First-principles data

## ZrAl3-type Pd<sub>3</sub>Tl
r2SCAN results
cell volume per atom: 16.5 A^3/atom

## Ba<sub>4</sub>GeP<sub>4</sub> (space group P-43n)
r2SCAN+rVV10 results
cell volume per atom: 31.2 A^3/atom

## BaMg<sub>9</sub>In<sub>3</sub> (space group C2/m)
r2SCAN results
cell volume per atom: 24.9 A^3/atom

## Mo<sub>5</sub>B<sub>6</sub> (space group Cmmm)
r2SCAN results
cell volume per atom: 9.8 A^3/atom

## NiAs-type IrSb
r2SCAN results
cell volume per atom: 19.6 A^3/atom

## KAs (space group P212121)
r2SCAN+rVV10 results
cell volume per atom: 30.5 A^3/atom
experimental value: volume = 34.11 Å³/atom (diffraction)

## Cs<sub>24</sub>Pr<sub>7</sub>CrO<sub>24</sub> (space group Cm)
r2SCAN0 results
cell volume per atom: 27.7 A^3/atom

## Mg3CdO4 (space group Pmn21)
HSE06 results
cell volume per atom: 12.8 A^3/atom

## AgSc<sub>7</sub>B<sub>24</sub>O<sub>48</sub> (space group C2)
PBE0 results
cell volume per atom: 11.6 A^3/atom

## Sc<sub>2</sub>RhSn<sub>6</sub> (space group Cmmm)
r2SCAN results
cell volume per atom: 22.9 A^3/atom

## Hf4N (space group C2/m)
r2SCAN results
cell volume per atom: 18.4 A^3/atom

## Mg<sub>3</sub>ZnTe<sub>4</sub> (space group P-43m)
r2SCAN results
cell volume per atom: 32.5 A^3/atom

## Ca<sub>2</sub>Mg<sub>2</sub>NiAs<sub>3</sub> (space group P6<sub>3</sub>/mmc)
r2SCAN results
cell volume per atom: 21.6 A^3/atom

## Er<sub>4</sub>CuS<sub>3</sub> (space group Cmmm)
r2SCAN results
cell volume per atom: 20.7 A^3/atom

## RhTi15S32 (space group R3m)
r2SCAN results
cell volume per atom: 19.5 A^3/atom

## Nb2Fe3Ir (space group P63/mmc)
r2SCAN results
cell volume per atom: 14.3 A^3/atom